formula	space group	method	result	measured
RhMgCa	Imma	r2SCAN	hyperbolic window width 0.00 eV; interband ε2 averaged over 800–2500 nm 26	-
C18H13N3O3	P-1	r2SCAN+rVV10	E_f -0.04 eV atom⁻¹	-
In2Pd5Hf	I4/mmm	r2SCAN	ε′(633 nm) 17; ε2 at 633 nm 22	-
C7H11NNiO8	P-1	r2SCAN+U+rVV10 shifted to the HSE06 gap	refractive index n (λ → ∞) 1.69; optical dielectric constant 2.84; refractive index n (λ = 589 nm) 1.72; birefringence in the long-wavelength limit 0.333; 589 nm birefringence 0.365; Abbe's number 29	-
Ni6OF11	Amm2	r2SCAN+U	K0 123 GPa	-
BiRh4Ba2Sb3	P-4m2	r2SCAN	absorption cross section per unit volume of a small sphere in water from 400 to 700 nm 27 μm²/μm³; absorption cross section per unit volume of a small sphere in water from 700 to 1350 nm 8.0 μm²/μm³	-
In3Ag	Pm-3m	r2SCAN	ε2^inter(3 eV) 5.9; ε2^inter(5 eV) 2.2	-
AlSrF5	C2/c	r2SCAN	atomic volume 14.6 Å³/atom	AlSrF5 (P21/c): volume = 12.76 Å³/atom (295 K, diffraction)
AuPd2Zr	I4/mmm	r2SCAN	mean net atomic charge of Zr from Bader analysis 1.81 e; mean net atomic charge of Pd from Bader analysis -0.52 e; mean net atomic charge of Au from Bader analysis -0.77 e	-
ZnAuMn	P-62m	r2SCAN	d ln M/d ln V 0.30; inverse volume compressibility 109 GPa	-
Sr2CdAsP	Cmc21	r2SCAN+rVV10	K0 48 GPa	-
IrLa4	I4_1/amd	r2SCAN	La 5d PDOS at EF (states/eV/La atom) 0.92; La 4f PDOS at EF (states/eV/La atom) 0.092; Ir 5d PDOS at EF (states/eV/Ir atom) 0.14	-
Ni2BaP3	Cmcm	r2SCAN	first-neighbor distance r(P–P) 2.11 Å; closest Ni–P contact distance 2.19 Å; closest Ba–P contact distance 3.30 Å	-
WV6Nb	Amm2	r2SCAN	stiffness matrix element C44 33.0 GPa; stiffness matrix element C55 70.7 GPa; stiffness matrix element C66 34.6 GPa	-
C14H8CuN8	Cc	r2SCAN+rVV10	K0 16 GPa	-
TlCoPuCl6	Cc	r2SCAN+U	energy above the convex hull 49 meV per atom; calculated density 4.32 g/cm³	-
Sn3Pd4	I4/mmm	r2SCAN	ε′(633 nm) -13; ε2 at 633 nm 17	-
YScCS	R3m	r2SCAN	⟨V_Bader⟩(Y) 13.8 Å^3; ⟨V_Bader⟩(Sc) 10.2 Å^3; ⟨V_Bader⟩(C) 19.5 Å^3; ⟨V_Bader⟩(S) 25.0 Å^3	-
AgYSrTe3	P2_1/m	r2SCAN+rVV10	atomic volume 31.4 Å³/atom	-
BiCoLa3	Pm-3m	r2SCAN+rVV10	atomic volume 29.4 Å³/atom	-
Mg2Sr	Fd-3m	r2SCAN	electric field gradient Vzz at Sr 0.00 ×10²¹ V/m²; electric field gradient Vzz at Mg 0.01 ×10²¹ V/m²	-
Bi2GaMg	P4/mmm	r2SCAN+rVV10	atomic volume 25.8 Å³/atom	-
Pt2Y5Sb	I4/mcm	r2SCAN	hyperbolic window width 0.00 eV; interband ε2 averaged over 800–2500 nm 35	-
Sr5Ir6O18	Im-3	r2SCAN	occupation n_5d per Ir atom 6.6; iridium 5d band centre (filled states only, Fermi level at zero) -3.67 eV; occupation n_2p per O atom 5.0; oxygen 2p band centre (filled states only, Fermi level at zero) -4.38 eV	-